formula & symmetry & theory & result & experimental value \\
\hline
barium nickel technetium oxide (Ba2NiTcO6) & R-3m, No. 166 & HSE06 & calculated least direct gap 1.37 eV & - \\
Bi4V2O11 & P-1 & GW (G0W0 from r2SCAN) & calculated least direct gap 3.72 eV; quasiparticle weight at valence top 0.76; quasiparticle weight at conduction bottom 0.74; calculated band gap with spin-orbit coupling 3.64 eV; calculated least direct gap with spin-orbit coupling 3.64 eV & - \\
barium neptunium sulfide (Ba4Np3S10) & I4/mmm, No. 139 & r2SCAN+rVV10 & calculated least direct gap 1.30 eV; calculated band gap with spin-orbit coupling 1.11 eV & - \\
magnesium cobalt chromium sulfide (Mg2Co3CrS8) & R-3m, No. 166 & HSE06 & calculated least direct gap 2.28 eV & - \\
barium plutonium molybdenum oxide (Ba3Pu2MoO9) & Pc, No. 7 & r2SCAN+U & calculated least direct gap 1.35 eV; calculated band gap with spin-orbit coupling 1.30 eV & - \\
Au2SnF8 & P-1 & HSE06 & calculated least direct gap 3.14 eV; calculated band gap with spin-orbit coupling 3.03 eV; calculated least direct gap with spin-orbit coupling 3.06 eV & - \\
LiAl(NH2)4 & P21/c, No. 14 & HSE06 & calculated least direct gap 5.01 eV; calculated band gap with spin-orbit coupling 5.01 eV & - \\
Rb2CaSn2S4 & C2/m & r2SCAN+rVV10 & calculated least direct gap 1.22 eV; calculated band gap with spin-orbit coupling 1.10 eV & - \\
sodium scandium indium fluoride (NaScIn2F6) & R3m, No. 160 & HSE06 & calculated least direct gap 4.11 eV; calculated band gap with spin-orbit coupling 4.10 eV & - \\
barium ytterbium tantalum oxide (Ba3YbTa2O9) & P-3m1, No. 164 & HSE06 & calculated least direct gap 0.81 eV; calculated band gap with spin-orbit coupling 0.23 eV; calculated least direct gap with spin-orbit coupling 0.23 eV & - \\
C14H16N2O2S & P-1, No. 2 & HSE06 & calculated least direct gap 3.85 eV; calculated band gap with spin-orbit coupling 3.77 eV & - \\
ordered MgSiAs0.5P1.5 & C2, No. 5 & GW (G0W0 from r2SCAN) & calculated least direct gap 2.28 eV; quasiparticle weight at valence top 0.77; quasiparticle weight at conduction bottom 0.79; calculated band gap with spin-orbit coupling 2.27 eV; calculated least direct gap with spin-orbit coupling 2.27 eV & - \\
strontium vanadium oxide (Sr2V2O7) & C2/m, No. 12 & HSE06 & calculated least direct gap 5.08 eV; calculated band gap with spin-orbit coupling 4.90 eV & Sr2V2O7 (P-1): band gap = 2.97 eV (powder, UV-visible absorption edge) \\
potassium phosphide (K2P) & R-3m, No. 166 & HSE06 & calculated least direct gap 0.88 eV; calculated band gap with spin-orbit coupling 0.67 eV & - \\
potassium lithium beryllium fluoride (K2LiBe2F7) & P-421m, No. 113 & r2SCAN & calculated least direct gap 8.23 eV & - \\
magnesium aluminum titanium sulfide (Mg2AlTi3S8) & R-3m, No. 166 & HSE06 & calculated least direct gap 1.42 eV & - \\
tantalum vanadium selenide (TaVSe3) & C2/m, No. 12 & HSE06 & calculated least direct gap 0.20 eV & - \\
EuMnTeO6 & P312, No. 149 & HSE06 & calculated least direct gap 0.96 eV & - \\
C13HF9N2 & P-1, No. 2 & HSE06 & calculated least direct gap 3.99 eV; calculated band gap with spin-orbit coupling 3.99 eV & - \\
CuPuH2Cl8 & P-1, No. 2 & r2SCAN+U+rVV10 & calculated least direct gap 1.11 eV; calculated band gap with spin-orbit coupling 0.93 eV & - \\
C6H8Li2O10S2 & P-1, No. 2 & HSE06 & calculated least direct gap 5.10 eV; calculated band gap with spin-orbit coupling 5.10 eV & - \\
silver iridium iodide (AgIrI4) & C2/m, No. 12 & HSE06 & calculated least direct gap 1.85 eV; calculated band gap with spin-orbit coupling 1.24 eV; calculated least direct gap with spin-orbit coupling 1.82 eV & - \\
C22H24O4S2 & P-1, No. 2 & HSE06 & calculated least direct gap 3.40 eV; calculated band gap with spin-orbit coupling 3.29 eV & - \\
strontium platinum sulfide (SrPt2S4) & P21/m, No. 11 & HSE06 & calculated least direct gap 2.26 eV; calculated band gap with spin-orbit coupling 2.04 eV; calculated least direct gap with spin-orbit coupling 2.17 eV & - \\